Within PBEsol, N2Rb (space group I4/mmm) is found to have a lowest optical phonon at the zone centre (negative if imaginary) of 166.3 cm⁻¹.
MnMo (space group Cmmm) was studied in MS2, where its density of states within about 0.2 eV of the Fermi level equals 0.791 states/eV per atom, its mean Fermi velocity equals 5.267 10⁵ m/s, its spin polarisation near the Fermi level equals 29.75 % and its largest spin moment on one atom equals 1.592 μB.
Within PBE, C2Hf3N3Zr2 (space group R3m) (biaxially strained by -0.8% in the (0001) plane) is found to have a strain normal to the (0001) plane of 0.507 %.
Within PBEsol, fluorite calcium fluoride is found to have a volume of 13.3 Å³ per atom. When it is measured, the volume is 13.59 Å³/atom (diffraction).
lonsdaleite (carbon) (biaxially strained by +0.8% in the (0001) plane) was studied in RPBE, where its hole mass (harmonic mean over directions) equals 0.456 m_e, its energy relative to the unstrained cell equals 2.795 meV/atom and its mean in-plane stress, positive in tension equals 9.569 GPa. When unstrained C (diamond, Fd-3m) is measured, the hole mass is 0.75 m_e (Hall effective mass).
Ge5Si3 (space group P-43m) was studied in PBE, where its volume equals 22.4 Å³ per atom.
Within rigid-ion Morse (force field), Ca2O6TiZr (space group P4mm) (remark: doubtful: it relaxed to a cell whose proportions differ from the given one's by over 8%) is found to have a volume of 12.8 Å³ per atom.
Within PBE, Ta3NbTi2C6 (space group Pm) (+2.25% biaxial strain in the (001) plane, other dimensions held) is found to have a mean distance to the nearest neighbour of 2.225 Å, a shortest distance from Nb to its first shell of neighbours of 2.223 Å and a longest distance from Nb to its first shell of neighbours of 2.310 Å.
Within PBE, SnGe (space group F-43m) is found to have a lattice constant a of 6.214 Å, a density of 5.296 g/cm³ and a mean distance to the nearest neighbour of 2.691 Å.
Within PBE, InLiO (space group P4/mmm) is found to have a density of states within about 0.4 eV of the Fermi level of 0.166 states/eV per atom.
Within rev-vdW-DF2, CrIP (space group P-6m2) is found to have a density of states within about 0.2 eV of the Fermi level of 0.626 states/eV per atom, a spin polarisation near the Fermi level of 58.29 % and a largest spin moment on one atom of 3.573 μB.
AgBiV4O12 (space group P-1) (+3% uniaxial strain along [010]) was studied in PBE, where its energy relative to the unstrained cell equals 4.767 meV/atom and its uniaxial stress, positive in tension equals 3.356 GPa.
NbTaW2 (space group P2/m) (biaxially strained by -2% in the (001) plane) was studied in MACE-MPA-0 (machine-learned potential), where its energy relative to the unstrained cell equals 14.70 meV/atom and its mean in-plane stress, positive in tension equals -7.154 GPa.
Within r2SCAN, Mo2Se3Te (space group P-3m1) (remark: doubtful) is found to have a mean electron effective mass of 0.63 electron masses.
A 2D slab of MoNb2S6Se2W (biaxial strain ε∥ = -0.75%) was studied in GFN1-xTB (tight binding) (remark: doubtful: so small a gap may close between the k-points), where its computed band gap equals 0.02 eV.
3R-MoSSe ((0001) plane strained biaxially by -3%, remaining dimensions unchanged) was studied in PBE+D3(BJ) (remark: without LO-TO splitting), where its highest zone-center phonon frequency equals 451 cm⁻¹. In experiments on MoSSe (Janus 2H-type monolayer, P3m1), the highest zone-centre phonon is 444 cm⁻¹ (monolayer, 10 K, Raman).